MnBi2Te4, tin-for-bismuth substitution in a sheet, doped with 25% tin
functional: DFT-r2SCAN
remark: doubtful
work function: 4.95 eV

Ga2AlAs2Sb in P3m1
functional: PET-MAD-S 1.6 (machine-learned potential)
B_0: 61 GPa

YRu2Si2 in I4/mmm, #139
functional: SevenNet-l3i5 (machine-learned potential)
E_f: -0.92 eV per atom

In6TeSSe4 in Cm, sheet, 2 layers
functional: PBE+D3(BJ)
remark: doubtful
CBM depth below vacuum: 4.40 eV

Ni3TeO6 in R3, #146, chlorine-for-oxygen substitution (site 2 of 2), site fraction 1/24
functional: DFT-r2SCAN
remark: not the ground state; doubtful: it includes the strain energy of another functional's geometry
ΔE_sub: 3.25 eV

L12 TiPt3 in Pm-3m, (111) surface, 6.8 Å film
functional: DFT-PBEsol
work function: 5.28 eV
measured: work function = 5.02 eV (single crystal, (111) face, ultraviolet photoelectron spectroscopy)

Na2Al2SiGe in P4mm, #99, neutral antisite sodium on the germanium sublattice, relative to the pure elements, supercell of 24 atoms
functional: DFT (LDA)
remark: doubtful: it includes the strain energy of another functional's geometry
formation energy: 1.77 eV

AuCuIn4 in I422, #97, (100) face, film thickness 13.6 Å
functional: PET-MAD-S 1.6 (machine-learned potential)
surface energy σ: 0.59 J/m^2